silver indium telluride in P-4m2
functional: r2SCAN meta-GGA
remark: doubtful
longitudinal sound velocity v_l (polycrystalline): 3.203 km/s
experimental value: AgInTe2 (I-42d): longitudinal speed of sound 3.125 km/s (polycrystal, 295 K, ultrasonic pulse-echo)

L12 PtPd3
functional: PET-OMat-S (machine-learned potential)
longitudinal sound velocity v_l (polycrystalline): 4.158 km/s
v_t (polycrystal): 1.792 km/s
elastic Debye temperature θ_D: 242.7 K

LiPb2ReO6 in Fm-3m
functional: MACE-MPA-0 (machine-learned potential)
longitudinal sound velocity v_l (polycrystalline): 3.528 km/s
v_t (polycrystal): 1.673 km/s
elastic Debye temperature θ_D: 239.1 K

ScPtSb in F-43m, cell parameters taken from ScNiSb
functional: MACE-MPA-0 (machine-learned potential)
longitudinal sound velocity v_l (polycrystalline): 5.475 km/s
v_t (polycrystal): 2.461 km/s
elastic Debye temperature θ_D: 309.6 K

lithium barium hydride in Pm-3m
functional: PET-MAD-S 1.6 (machine-learned potential)
longitudinal sound velocity v_l (polycrystalline): 4.869 km/s
v_t (polycrystal): 3.304 km/s
elastic Debye temperature θ_D: 460.0 K

BaTaO3 in Pm-3m
functional: MACE-MPA-0 (machine-learned potential)
longitudinal sound velocity v_l (polycrystalline): 5.481 km/s
v_t (polycrystal): 2.894 km/s
elastic Debye temperature θ_D: 398.4 K

cuprite-type Ag2O in Pn-3m
functional: MACE-MPA-0 (machine-learned potential)
longitudinal sound velocity v_l (polycrystalline): 3.099 km/s
v_t (polycrystal): 0.718 km/s
elastic Debye temperature θ_D: 91.82 K
experimental value: Debye temperature 90 K

zirconium mononitride in Fm-3m, cell parameters taken from TiN
functional: SevenNet-l3i5 (machine-learned potential)
longitudinal sound velocity v_l (polycrystalline): 10.54 km/s
v_t (polycrystal): 4.932 km/s
elastic Debye temperature θ_D: 777.7 K
experimental value: unstrained ZrN (B1, Fm-3m): Debye temperature 515 K (calorimetric, computed per mole of metal atoms, not per mole of all atoms, low-temperature specific heat)

Sc3BTl in Pm-3m
functional: PET-OMAD-S (machine-learned potential)
longitudinal sound velocity v_l (polycrystalline): 4.878 km/s
v_t (polycrystal): 2.891 km/s
elastic Debye temperature θ_D: 352.3 K

NiCu2 in Fm-3m
functional: PET-OMat-S (machine-learned potential)
longitudinal sound velocity v_l (polycrystalline): 4.388 km/s
v_t (polycrystal): 1.647 km/s
elastic Debye temperature θ_D: 233.3 K

NaCl-type lanthanum phosphide
functional: PW91
longitudinal sound velocity v_l (polycrystalline): 5.109 km/s
v_t (polycrystal): 2.985 km/s
elastic Debye temperature θ_D: 325.0 K

Hf3NbN4 in Pm-3m
functional: SevenNet-l3i5 (machine-learned potential)
longitudinal sound velocity v_l (polycrystalline): 5.731 km/s
v_t (polycrystal): 2.865 km/s
elastic Debye temperature θ_D: 424.0 K

rock salt zirconium monocarbide in Fm-3m
functional: PET-MAD-S 1.6 (machine-learned potential)
longitudinal sound velocity v_l (polycrystalline): 8.011 km/s
v_t (polycrystal): 4.887 km/s
elastic Debye temperature θ_D: 680.4 K
experimental value: longitudinal speed of sound 8.24 km/s (298 K), Debye temperature 649 K (NaCl type, calorimetric)

Ge5Sn7 in P3m1
functional: DFT (PBE)
remark: doubtful
longitudinal sound velocity v_l (polycrystalline): 3.786 km/s
v_t (polycrystal): 2.166 km/s
elastic Debye temperature θ_D: 227.5 K

B2 YRh in Pm-3m
functional: PET-OMAD-S (machine-learned potential)
longitudinal sound velocity v_l (polycrystalline): 4.297 km/s
v_t (polycrystal): 1.953 km/s
elastic Debye temperature θ_D: 244.3 K

C15 NaPt2 in Fd-3m, at 2.5 GPa
functional: MACE-MPA-0 (machine-learned potential)
longitudinal sound velocity v_l (polycrystalline): 4.097 km/s
v_t (polycrystal): 2.193 km/s
elastic Debye temperature θ_D: 281.1 K

antiperovskite Sc3InN
functional: PET-OMat-S (machine-learned potential)
longitudinal sound velocity v_l (polycrystalline): 6.639 km/s
v_t (polycrystal): 4.128 km/s
elastic Debye temperature θ_D: 518.0 K

CaB6 in Pm-3m
functional: DFT (PBEsol)
longitudinal sound velocity v_l (polycrystalline): 10.33 km/s
v_t (polycrystal): 5.820 km/s
elastic Debye temperature θ_D: 893.4 K
experimental value: Debye temperature 1085 K

Li2GdIn in Fm-3m
functional: PET-OMat-S (machine-learned potential)
longitudinal sound velocity v_l (polycrystalline): 3.783 km/s
v_t (polycrystal): 2.330 km/s
elastic Debye temperature θ_D: 278.8 K

4H-silicon carbide, input structure: variant 1 in space group P63mc
functional: GFN1-xTB (tight binding)
longitudinal sound velocity v_l (polycrystalline): 11.41 km/s
v_t (polycrystal): 6.768 km/s
elastic Debye temperature θ_D: 994.6 K
experimental value: longitudinal speed of sound 13.5 km/s (4H), Debye temperature 1300 K (4H, 300 K); SiC (phase not stated): transverse speed of sound 7.43 km/s (ultrasonic)

tin(II) sulfide in Fm-3m, cell parameters taken from PbS
functional: r2SCAN meta-GGA
longitudinal sound velocity v_l (polycrystalline): 4.126 km/s
v_t (polycrystal): 2.480 km/s
elastic Debye temperature θ_D: 273.3 K
experimental value: unstrained SnS (Pnma): longitudinal speed of sound 3715 m/s, or 3.715 km/s (ultrasonic pulse echo), transverse speed of sound 1701 m/s (ultrasonic pulse echo); unstrained SnS (orthorhombic layer, Pnma): Debye temperature 300 K (calorimetric, three-dimensional Debye fit over narrow temperature range)

cubic perovskite cesium tin fluoride
functional: CHGNet 0.3.0 (machine-learned potential)
longitudinal sound velocity v_l (polycrystalline): 3.045 km/s
v_t (polycrystal): 1.532 km/s
elastic Debye temperature θ_D: 183.6 K

Ga3SbAs2 in P3m1
functional: DFT (PBEsol)
remark: doubtful: the k-mesh, or the interpolation on it, may be too coarse
longitudinal sound velocity v_l (polycrystalline): 4.390 km/s
v_t (polycrystal): 2.429 km/s
elastic Debye temperature θ_D: 276.9 K

TiPtSi in F-43m
functional: PET-OMat-S+D3(BJ) (machine-learned potential)
longitudinal sound velocity v_l (polycrystalline): 5.454 km/s
v_t (polycrystal): 2.856 km/s
elastic Debye temperature θ_D: 373.4 K

L10 NiFe in P4/mmm
functional: DFT (PBEsol)
longitudinal sound velocity v_l (polycrystalline): 6.200 km/s
v_t (polycrystal): 3.384 km/s
elastic Debye temperature θ_D: 509.1 K
experimental value: NiFe (alloy, Fm-3m): Debye temperature 419 K (from elastic constants, from low-temperature single-crystal elastic constants)

Cs4Pb3GeBr12 in Im-3m
functional: MACE-MPA-0 (machine-learned potential)
longitudinal sound velocity v_l (polycrystalline): 2.732 km/s
v_t (polycrystal): 1.429 km/s
elastic Debye temperature θ_D: 137.4 K

Ca2TiMnO6 in Fm-3m
functional: SevenNet-l3i5 (machine-learned potential)
remark: not the ground state
longitudinal sound velocity v_l (polycrystalline): 8.399 km/s
v_t (polycrystal): 4.681 km/s
elastic Debye temperature θ_D: 692.1 K

magnesium silicide in Fm-3m
functional: PET-OMAD-S (machine-learned potential)
longitudinal sound velocity v_l (polycrystalline): 7.261 km/s
v_t (polycrystal): 4.508 km/s
elastic Debye temperature θ_D: 535.7 K
experimental value: Debye temperature 578 K (from elastic constants, from measured elastic constants)

K2BiNbO6 in Fm-3m
functional: DFT (PBE)
longitudinal sound velocity v_l (polycrystalline): 6.716 km/s
v_t (polycrystal): 4.042 km/s
elastic Debye temperature θ_D: 551.8 K

zinc-blende SiGe in F-43m
functional: GFN1-xTB (tight binding)
longitudinal sound velocity v_l (polycrystalline): 5.969 km/s
v_t (polycrystal): 3.297 km/s
elastic Debye temperature θ_D: 383.8 K

L12 yttrium trialuminide in Pm-3m
functional: PET-OMat-S (machine-learned potential)
longitudinal sound velocity v_l (polycrystalline): 6.327 km/s
v_t (polycrystal): 3.900 km/s
elastic Debye temperature θ_D: 476.8 K

tungsten mononitride in P63/mmc
functional: DFT (PBE)
longitudinal sound velocity v_l (polycrystalline): 6.582 km/s
v_t (polycrystal): 3.844 km/s
elastic Debye temperature θ_D: 587.3 K